- La3ScS4 [Cmmm]: DFT-LDA average DOS within approximately ±0.2 eV of the Fermi level 0.569 states/eV per atom
- Al3As2P [I-4m2]: PET-OMat-S (machine-learned potential) (remark: without LO-TO splitting) highest Γ-point phonon frequency 418 cm^-1
- FeSbV [P63/mmc]: DFT (r2SCAN) (remark: doubtful: the cells may be in different spin or electronic states, so their differences needn't come from the stated change) average DOS within approximately ±0.2 eV of the Fermi level 1.205 states/eV per atom, near-EF spin polarization 9.93 %, maximum site-projected spin moment 2.101 μ_B
- zinc-blende ZnTe: DFT (r2SCAN) V/N 29 Å^3/atom; vs lab value: volume = 28.08 Å³/atom (diffraction)
- Ni6SiAs [P4/mmm]: PET-OMat-S (machine-learned potential) GH 88.33 GPa, E_VRH 231.3 GPa, elastic stiffness c11 302.7 GPa, elastic stiffness c12 156.7 GPa, elastic stiffness c13 152.2 GPa, elastic stiffness c33 295.4 GPa
- NbRh5 [Cmmm], +2.4% biaxial strain parallel to (001): DFT (r2SCAN) (remark: without LO-TO splitting) highest Γ-point phonon frequency 234 cm^-1
- CuIrNi [I4mm], pressure: 2.5 GPa: DFT (r2SCAN) V/N 12 Å^3/atom
- Pt4ScYZn6 [Immm]: hybrid DFT (HSE06) average DOS within approximately ±0.4 eV of the Fermi level 0.409 states/eV per atom
- TaNbAl4 [F-43m]: SCAN heat of formation -0.2 eV/atom
- SrCaW2O8 [I-4]: DFT (r2SCAN) heat of formation -2.9 eV/atom
- Sr2CaSnTe2Se2 [P2/m], +2.4% shear strain between [001] and [010]: DFT (r2SCAN) (remark: without LO-TO splitting) highest Γ-point phonon frequency 212 cm^-1
- silver aluminum selenide [P3m1], -1% biaxial strain parallel to (0001): OFR2 computed minimum direct band gap 1.253 eV; vs lab value: unstrained AgAlSe2 (chalcopyrite, I-42d): band gap = 2.55 eV
- scheelite-type LuVO4 [I41/a], at 5 GPa: HSE12s computed minimum direct band gap 4.770 eV; vs lab value: LuVO4 (I41/amd) at ambient pressure: band gap = 3.79 eV (normal-incidence reflectance maximum)
- CdSTe4Zn4 [I-4]: DFT (PBEsol) (remark: doubtful) static dielectric constant κ 12
- Ag2Ba2CoO2Se2 [I4/mmm]: r2SCAN+SOC average DOS within approximately ±0.2 eV of the Fermi level 0.231 states/eV per atom, maximum site-projected spin moment 2.458 μ_B, maximum absolute local orbital moment 0.092 μ_B; vs lab value: ordered moment = 3.97 μB (for Co, 5 K, powder neutron diffraction)
- SrAu2SiS3Se [P1]: rev-vdW-DF2 computed minimum direct band gap 1.295 eV